{"formula": "AgCuHgGeTe4", "sg": "Ama2", "xc": "DFT (PBEsol)", "volume per atom [Å³/atom]": 29.9}
{"formula": "HfMn2P2", "sg": "I4/mmm", "xc": "SevenNet-l3i5 (machine-learned potential)", "remark": "doubtful: it relaxed to a cell whose proportions differ from the given one's by over 8%", "volume per atom [Å³/atom]": 13.5}
{"formula": "CsH5P2O8", "sg": "P-1", "xc": "PET-OMat-S+D3(BJ) (machine-learned potential)", "volume per atom [Å³/atom]": 12.2, "observed": "volume = 12.22 Å³/atom (diffraction)"}
{"formula": "monoclinic SrMg3PbN4", "sg": "Cm", "xc": "LAK", "volume per atom [Å³/atom]": 15.0}
{"formula": "MnGeTe3", "sg": "R-3", "case": "spins ferromagnetic", "xc": "rev-vdW-DF2", "volume per atom [Å³/atom]": 27.0}
{"formula": "tetragonal FeIrPt6", "sg": "I4/mmm", "xc": "rMS-RPBEl", "volume per atom [Å³/atom]": 14.6}
{"formula": "B2 TiPt", "sg": "Pm-3m", "xc": "EAM (force field)", "volume per atom [Å³/atom]": 16.7, "observed": "volume = 16.26 Å³/atom (diffraction)"}
{"formula": "monoclinic SbNO", "sg": "Cc", "xc": "AM05", "remark": "doubtful: it relaxed to a cell whose proportions differ from the given one's by over 8%", "volume per atom [Å³/atom]": 19.9}
{"formula": "orthorhombic MnIrNiAl", "sg": "Pmmm", "xc": "HSE06 hybrid DFT", "remark": "doubtful: it relaxed to a cell whose proportions differ from the given one's by over 8%", "volume per atom [Å³/atom]": 13.3}
{"formula": "trigonal ordered Ta0.5Nb0.5Ni2", "sg": "P-3m1", "xc": "HSE06 hybrid DFT", "volume per atom [Å³/atom]": 12.6}
{"formula": "orthorhombic In5GaSb6", "sg": "C222", "xc": "PET-MAD-S 1.6 (machine-learned potential)", "volume per atom [Å³/atom]": 33.9}
{"formula": "cubic KAg3HfTe4", "sg": "P-43m", "xc": "M06-SX", "volume per atom [Å³/atom]": 35.5}
{"formula": "monoclinic Hg3Pb2S2Te3", "sg": "Cm", "xc": "r2SCAN meta-GGA", "volume per atom [Å³/atom]": 33.5}
{"formula": "LaNiCd", "sg": "P-62m", "xc": "MACE-MPA-0 (machine-learned potential)", "volume per atom [Å³/atom]": 22.6}
{"formula": "InGa2AlP4", "sg": "P-42m", "xc": "PET-OMat-S (machine-learned potential)", "volume per atom [Å³/atom]": 22.2}
{"formula": "monoclinic Nb4Mo8IrRh3", "sg": "Cm", "case": "(001) biaxial strain, ε = +3%", "xc": "HSE06 hybrid DFT", "volume per atom [Å³/atom]": 16.3}
{"formula": "tetragonal Ba4SbTe2F", "sg": "I4/mmm", "xc": "PET-MAD-S 1.6+D3(BJ) (machine-learned potential)", "volume per atom [Å³/atom]": 40.2}
{"formula": "V5Ga4", "sg": "I4/mmm", "case": "+2.25% biaxial strain in the (001) plane", "xc": "DFT (PBEsol)", "volume per atom [Å³/atom]": 14.2}
{"formula": "C22H19NOSe", "sg": "P1", "case": "at 1 GPa", "xc": "MACE-MPA-0+D3(BJ) (machine-learned potential)", "volume per atom [Å³/atom]": 10.1, "observed": "C22H19NOSe (P1) at ambient pressure: volume = 10.32 Å³/atom (100 K, diffraction)"}
{"formula": "CoFe", "sg": "C2/m", "xc": "DFT (PBEsol)", "volume per atom [Å³/atom]": 9.8, "observed": "CoFe (Pm-3m): volume = 11.66 Å³/atom (diffraction)"}
{"formula": "trigonal Ta3Mn7FeAl", "sg": "P3m1", "xc": "DFT (PBEsol)", "volume per atom [Å³/atom]": 12.4}
{"formula": "orthorhombic ScZr4In", "sg": "Cmmm", "xc": "DFT (PBEsol)", "volume per atom [Å³/atom]": 22.0}
{"formula": "orthorhombic Tl2AgSb", "sg": "Amm2", "xc": "SevenNet-l3i5 (machine-learned potential)", "volume per atom [Å³/atom]": 29.9}
{"formula": "rhombohedral AgNbO3", "sg": "R-3", "xc": "r2SCAN meta-GGA", "volume per atom [Å³/atom]": 13.5, "observed": "AgNbO3 (Pbcm): volume = 12.15 Å³/atom (292 K, diffraction)"}
{"formula": "hexagonal NaCaLuH6", "sg": "P-6", "xc": "BEEF-vdW", "volume per atom [Å³/atom]": 11.1}
{"formula": "orthorhombic Co4PdFe", "sg": "Pmm2", "xc": "DFT-LDA", "volume per atom [Å³/atom]": 11.0}
{"formula": "orthorhombic Sc3Hf2TaIr6", "sg": "Cmmm", "xc": "r2SCAN meta-GGA", "volume per atom [Å³/atom]": 16.8}
{"formula": "orthorhombic ordered CdSn0.5Ge0.5P2", "sg": "Fmm2", "xc": "DFT (PBEsol)", "volume per atom [Å³/atom]": 23.6}
{"formula": "TiRhCoGe", "sg": "R3m", "xc": "DFT (PBEsol)", "volume per atom [Å³/atom]": 13.1}
{"formula": "CdZnS2", "sg": "Amm2", "xc": "r2SCAN meta-GGA", "volume per atom [Å³/atom]": 19.9}
{"formula": "Ca2CoPt3", "sg": "C2/m", "xc": "DFT (PBEsol)", "volume per atom [Å³/atom]": 17.4}
{"formula": "monoclinic In4SiS4", "sg": "Cc", "case": "under uniaxial strain of +2% in the [010] direction", "xc": "SevenNet-l3i5 (machine-learned potential)", "volume per atom [Å³/atom]": 27.1}